Calculated properties

## Ta3W3Ti2 in Immm
r²SCAN results
average DOS within approximately ±0.2 eV of the Fermi level: 0.996 states/eV per atom

## Cu3AsTe4 in Pmn21
PET-OMat-S (machine-learned potential) results
mean atomic volume: 27.2 Å³/atom

## InTe in Pm-3m, at 6 GPa
HSE06 results
computed energy band gap: 0.00 eV
expt.: InTe (I4/mcm) at ambient pressure: band gap = 0.22 eV (polycrystal, optical absorption)

## CuInSTe in No. 160
r²SCAN results
average DOS within approximately ±0.2 eV of the Fermi level: 0.234 states/eV per atom
isotropic shear modulus μ (Hill approximation): 17.51 GPa
Hill Young's modulus E_H: 47.71 GPa
C11: 83.84 GPa
C12: 52.31 GPa
C13: 37.50 GPa

## Au4Zn2Al in I4/mmm, +2.4% biaxial strain in the (001) plane, other dimensions held
r²SCAN results
remark: doubtful
E(ε) − E(0): 14.63 meV/atom

## GeBr4 in C2/c, at 8 GPa
HSE06+D3 results
computed energy band gap: 3.66 eV

## Ir3SiO8 in No. 71, in the unit cell of Ir3RuO8
PBEsol results
average DOS within approximately ±0.4 eV of the Fermi level: 0.427 states/eV per atom

## Ga3AlSe2S2 in No. 156, under uniaxial strain of -1.2% in the [1-100] direction
LDA results
computed minimum direct band gap: 1.528 eV

## Mo2RhAl in No. 123, in the unit cell of Mo2RhCo
LDA results
average DOS within approximately ±0.2 eV of the Fermi level: 0.659 states/eV per atom
mean magnitude of the group velocity on the Fermi surface: 3.092 10⁵ m/s

## ordered AmAs0.25P0.75 in No. 221
HSE06 results
average DOS within approximately ±0.2 eV of the Fermi level: 0.842 states/eV per atom
spin polarization near the Fermi level: 96.39 %
largest single-site spin moment (m_max): 5.995 μB

## iron(III) bromide in No. 148
HISS results
net spin moment: 0.00 μB per atom

## Ca2BiTaO6 in No. 12
PBEsol results
average distance from the Ca site to its 5 nearest neighbors: 2.369 angstrom

## ScTaMo4 in No. 12
PBEsol results
average DOS within approximately ±0.2 eV of the Fermi level: 0.732 states/eV per atom

## SrScS2 in P4/mmm
PET-OMat-S (machine-learned potential) results
mean atomic volume: 22.6 Å³/atom

## Fe3CoNi4 in No. 123
SCAN results
net spin moment: 1.61 μB per atom

## face-centered cubic argon, at 3 GPa
rVV10 results
electron band mass: 0.47 mₑ
expt.: Ar (solid, Fm-3m) at ambient pressure: electron mass = 0.5 m_e (from Wannier series of Xe impurity, impurity exciton spectra)